Q: What does DFT-PBEsol give for K2UO4 (space group I4/mmm)?
A: The volume is 17.5 Å³ per atom.
In the lab, it shows a volume of 17.62 Å³/atom (diffraction).

Q: What does DFT (r2SCAN) give for Y6CP2S3 (space group C2/m)?
A: The density of states within about 0.4 eV of the Fermi level is 0.249 states/eV per atom.